DFT results

PET-OMat-S (machine-learned potential) run on SrYSi4 in I-4m2 finished: enthalpy of formation = -0.4 eV atom⁻¹
DFT (LDA) run on B4Se4Cl3F in Amm2 finished: cell volume per atom = 22 Å³/atom
DFT (r2SCAN) run on Ba6InGaO10 in I-42m finished: electronic density of states near the Fermi level (within about 0.4 eV) = 1.078 states/eV per atom, highest phonon frequency at q = 0 for the cell used in the calculation = 627.1 cm⁻¹
SevenNet-l3i5 (machine-learned potential) run on Mo2CuC in P63/mmc finished: enthalpy of formation = 0.1 eV atom⁻¹
PET-OMAD-S (machine-learned potential) run on beta-Ga2Se3 in Cc finished: cell volume per atom = 24 Å³/atom; vs expt.: volume 24.56 Å³/atom (diffraction)
vdW-DF3-opt2 run on HfAl2 in P6/mmm finished: lowest Γ-point phonon frequency excluding acoustic modes (imaginary reported as negative) = 141.9 cm⁻¹
DFT-PBEsol run on Nb3Mo2Rh in P4/mmm finished: bulk modulus = 233 GPa
hybrid DFT (HSE06) run on Mg3Pd6Ag2Au in C2/m finished: electronic density of states near the Fermi level (within about 0.4 eV) = 0.213 states/eV per atom, energy relative to the composition-weighted average of MgPd2Ag and MgPd2Au in their P4/mmm forms = -1.163 meV/atom
optPBE-vdW run on SrCuPtGa2 in I-4m2 finished: enthalpy of formation = -0.6 eV atom⁻¹
DD-r²SCANH run on K4InI3Br2 in C2/m, under uniaxial strain of +3% in the [010] direction, other dimensions fixed finished: calculated bandgap energy = 4.8 eV
DFT (LDA) run on Cs2MoOCl5 in I4mm finished: highest spin moment of any atom = 0.894 Bohr magnetons
DFT (r2SCAN) run on CuTl2PSe2 in I-4m2 finished: density = 6.938 g cm⁻³, mean nearest-neighbour distance = 2.519 angstrom, cell length a = 4.234 angstrom, unit-cell parameter c = 17.66 angstrom, mean distance between the thallium site and the 4 closest atoms = 2.661 angstrom